First-principles data

## β-OPb in Pbcm, #57, free-standing 2D crystal, 2-layer stack
GLLB-SC results
calculated direct band gap: 4.602 eV
experiment: bulk OPb (P4/nmm): smallest direct gap 2.84 eV (300 K, optical absorption)

## GeLi2S3 in Cc, #9
PBE results
avg. distance from S to its 4 NNs: 2.396 Å

## GeS2Sb2Te2 in R3m, #160
rev-vdW-DF2 results
ΔH_f: -0.16 eV per atom

## AgPb intermetallic in Pm-3m, #221
rSCAN results
volume per atom: 23.8 Å3/atom

## TlYS2 (thallium yttrium sulfide) in R-3m, #166, (11-20) surface, film 7.9 angstroms in thickness
LDA results
EA: 3.28 eV

## AlB2GaN4(11-20) surface in P3m1, #156, film 5.8 angstroms in thickness
HSE06@PBE results
IP: 5.95 eV

## BiGeSbSe4 in R3m, #160
LDA results
Voigt–Reuss–Hill shear modulus: 31.70 GPa
E_Hill: 78.14 GPa
elastic stiffness constant C11: 102.4 GPa
elastic stiffness constant C12: 28.07 GPa
elastic stiffness constant C13: 31.21 GPa

## BaAg2SnS4 in I222
r2SCAN results
calculated direct band gap: 1.290 eV

## Al2Cu in P-3m1, neutral C interstitial, 27-atom cell
PBEsol results
displacement d_max of the most displaced host atom: 0.109 Å

## VN (vanadium nitride) in P63/mmc, #194, aluminum-for-vanadium substitution, 1/18 substitution
MACE-MPA-0 (machine-learned potential) results
ΔE_sub: 0.02 eV

## GeSi8Sn in R3m, #160, neutral copper at an interstitial site, 30-atom host supercell
r2SCAN results
calculated energy separation between the highest filled and lowest empty states: 0.000 eV

## ScTaS6 (scandium tantalum sulfide) in Pm, #6, free-standing 2D crystal, 1-layer-thick film
rev-vdW-DF2 results
energy of cleavage: 0.44 J/m²

## ZrTiTe4 (zirconium titanium telluride) in P2/m, #10, free-standing 2D crystal, 1-layer-thick film
PBE+D3(BJ) results
remark: doubtful: the k-mesh, or the interpolation on it, may be too coarse
electronic density of states near the Fermi level (within about 0.2 eV): 0.342 states/eV per atom

## C2GeSi3 in P3m1, #156, arsenic-for-germanium substitution, 1/4 substitution
r2SCAN results
electronic density of states near the Fermi level (within about 0.4 eV): 0.219 states/eV per atom

## CuPt-ordered AsIn2P in R3m, #160
PET-MAD-S 1.6 (machine-learned potential) results
volume per atom: 27.0 Å3/atom

## VWN2 (vanadium tungsten nitride) in P-6m2, #187, cobalt-for-vanadium substitution (site 1 of 2), dopant: Co, 16.7%
PBEsol results
electronic density of states near the Fermi level (within about 0.4 eV): 0.433 states/eV per atom
degree of spin polarisation around E_F: -6.33 %
cell spin magnetic moment: 1.085 μ_B
highest spin magnetic moment among all atomic sites: 1.001 μ_B